DFT results

According to hybrid DFT (HSE06), BiGeSbO6 (P312, #149) has a magnetization M of 0.00 μ_B/atom.

According to r²SCAN+rVV10, CsTaO2F2 (P-62m, #189) has a magnetization M of 0.00 μ_B/atom.

According to DFT (r2SCAN), FeRhAl2 (I4/mmm, #139) has a magnetization M of 0.00 μ_B/atom.

According to DFT (r2SCAN), KPtAg (Imma, #74) has a magnetization M of 0.00 μ_B/atom.

According to DFT (PBEsol), Cu2Ni4Si3S9 (Imm2, #44) has a magnetization M of 0.00 μ_B/atom.

At the r²SCAN+rVV10 level, CsBiO2 (C2/c, #15) shows a magnetization M of 0.00 μ_B/atom.

According to LAK, NaZnP (P63/mmc) has a magnetization M of 0.00 μ_B/atom.

According to r²SCAN+rVV10, CsTlCl4 (I41/a, #88) has a magnetization M of 0.00 μ_B/atom.

At the r²SCAN+rVV10 level, stannite Cu2MnSnS4 (I-42m, #121) shows a magnetization M of 0.00 μ_B/atom. In experiments on it, the saturation moment per atom is 0.5875 μB (in a saturating field, 1.4 K, vibrating-sample magnetometry).

At the DFT (r2SCAN) level, BaOs4As12 (Im-3, #204) shows a magnetization M of 0.00 μ_B/atom.

According to hybrid DFT (HSE06), YBiAl2O6 (R3, #146) has a magnetization M of 0.00 μ_B/atom.

At the DFT (r2SCAN) level, Pr2CuTl (Fm-3m, #225) (remark: 4f moments left out) shows a magnetization M of 0.12 μ_B/atom.